DFT results

CsTaF6 (cesium hexafluorotantalate(V)) (#166) | DFT (r2SCAN) | bulk modulus: 16 GPa
Cu2O(SeO3) (P213) | r2SCAN+U | bulk modulus: 69 GPa [expt.: bulk modulus 74.8 GPa (cubic, quoted from earlier high-pressure experiment)]
Cu9Te (#129) | DFT (r2SCAN) | bulk modulus: 49 GPa
In2GaTe3 (#164) | r2SCAN+rVV10 | bulk modulus: 24 GPa
Nb4Al4Si7C14 (#156) | DFT (r2SCAN) | bulk modulus: 228 GPa
MgZnSi2O6 (R3) | DFT (r2SCAN) | bulk modulus: 211 GPa
Ba4AgHgGeSb (#123) | DFT (r2SCAN) | bulk modulus: 31 GPa
TmTa2Pt15Sn2 (#123) | DFT (r2SCAN) | bulk modulus: 233 GPa
KSn2Ge3 (Cmcm) | DFT (r2SCAN) | bulk modulus: 36 GPa
CuAu-ordered CuGaS2 (P-4m2) | r2SCAN+rVV10 | bulk modulus: 90 GPa [expt.: CuGaS2 (gallite, I-42d): bulk modulus 96 GPa (isothermal, static compression)]
W5Re2C7 (Amm2) | DFT (r2SCAN) | bulk modulus: 415 GPa
Zr (zirconium) (#63) | DFT (r2SCAN) | bulk modulus: 93 GPa [expt.: Zr (hcp, P63/mmc): bulk modulus 95.3 GPa (298 K, self-consistent average of single-crystal elastic constants)]